{"formula": "In3 Se2 Te2", "sg": "C2/m", "case": "(10-1)-oriented surface", "xc": "r²SCAN+rVV10", "work function [eV]": 4.69}
{"formula": "AgAu2Zn2", "sg": "C2/m", "xc": "r2SCAN", "volume [Å³/atom]": 16.0}
{"formula": "Be3 N3 Ta1", "sg": "P-6m2", "case": "neutral N vacancy (V_N), N-rich regime", "xc": "r2SCAN", "formation energy [eV]": 4.39}
{"formula": "Hf3 Os2 Sb2", "sg": "I4/mmm", "xc": "r2SCAN", "density [g/cm³]": 12.72, "cohesive energy [eV/atom]": 6.31, "states at Fermi level [per eV per atom]": 0.306}
{"formula": "Al3 Lu3 O12 V2", "sg": "Ia-3d", "case": "neutral Al vacancy (Vac_Al)", "xc": "r2SCAN", "change of the net moment by a vacancy [μB]": -3}
{"formula": "C2 Sb1 Zr3", "sg": "P6_3/mmc", "xc": "r2SCAN", "volume [Å³/atom]": 16.3}
{"formula": "fcc Ca", "sg": "Fm-3m", "xc": "r²SCAN+rVV10", "net magnetic moment [μB/atom]": 0.00}
{"formula": "Fe1 Mn1 Ni4 Rh2", "sg": "P4/mmm", "xc": "r2SCAN", "density [g/cm³]": 9.54, "energy above competing phases [meV/atom]": 29, "cohesive energy [eV/atom]": 4.83, "states at Fermi level [per eV per atom]": 0.70}
{"formula": "Ag7 As1 Hg1 O8 S1 Te2", "sg": "P2_1", "xc": "r2SCAN", "density [g/cm³]": 7.10, "energy above competing phases [meV/atom]": 33, "cohesive energy [eV/atom]": 3.38}
{"formula": "NiTcAsO7", "sg": "P-3", "xc": "r²SCAN+U+rVV10", "shear modulus [GPa]": 46, "Young's modulus [GPa]": 113}
{"formula": "C1 S1 Sc2", "sg": "P6_3/mmc", "case": "(10-12)-oriented surface", "xc": "r2SCAN", "surface energy [J/m2]": 1.54}
{"formula": "Ag1 In3 P2 Te2", "sg": "P-4m2", "case": "(001)-oriented surface", "xc": "HSE06, as a correction to r²SCAN+rVV10", "ionisation energy by HSE06 [eV]": 4.99, "electron affinity by HSE06 [eV]": 4.11}
{"formula": "Li1 O4 Rb2 V1", "sg": "F-43m", "xc": "r²SCAN+U", "volume [Å³/atom]": 17.3, "lab value": "Li1 O4 Rb2 V1 (Cmc21): volume 17.05 Å³/atom (diffraction)"}
{"formula": "Al1 Ga3 Nd4 O16 Sr4", "sg": "C2", "case": "(001)-oriented surface, against: CdTe", "xc": "band alignment in G0W0 (on r²SCAN's bands)", "remark": "4f levels left out", "barrier for electrons from CdTe by G0W0 [eV]": 4.67, "barrier for holes from CdTe by G0W0 [eV]": -0.52, "limiting barrier from CdTe by G0W0 [eV]": -0.52}
{"formula": "As1 Ge1 Sc2", "sg": "R-3m", "xc": "r2SCAN", "formation energy [eV/atom]": -1.12}
{"formula": "Fe6 Mn6 O32 Zn11", "sg": "R32", "xc": "r²SCAN+U", "volume [Å³/atom]": 10.6}
{"formula": "Tl2Sc6Sb3Se6", "sg": "P-31m", "case": "(0001) surface", "xc": "r2SCAN", "surface energy [J/m2]": 0.13}
{"formula": "Bi7 Gd1 In8 S24", "sg": "Cm", "xc": "r²SCAN+rVV10", "remark": "the magnetic order is undecided", "net magnetic moment [μB/atom]": 0.17}
{"formula": "Ag1 Ba1 Cu1 Se4 Si1", "sg": "I-4", "xc": "r2SCAN", "density [g/cm³]": 5.41, "energy above competing phases [meV/atom]": 23, "cohesive energy [eV/atom]": 3.86}
{"formula": "In1 Mn1 O8 P2", "sg": "P-1", "xc": "r²SCAN+U", "formation energy [eV/atom]": -2.34}
{"formula": "Li2GeO3 (lithium metagermanate)", "sg": "C2/c", "case": "compare: mixture", "xc": "LDA", "volume in LDA [Å³ per atom]": 8.09, "formation energy in LDA [eV per atom]": -2.281, "lab value": "Li2GeO3 (Cmc21): volume 10.66 Å³/atom (diffraction)"}
{"formula": "K2 La1 O10 Sb3", "sg": "P23", "xc": "r²SCAN+U", "formation energy [eV/atom]": -2.14}
{"formula": "monoclinic yttrium oxyhydroxide", "xc": "r2SCAN", "net magnetic moment [μB/atom]": 0.00}
{"formula": "Bi11 F24 O6 Tl1", "sg": "P1", "xc": "G0W0 with spin-orbit coupling", "computed band gap [eV]": 4.74}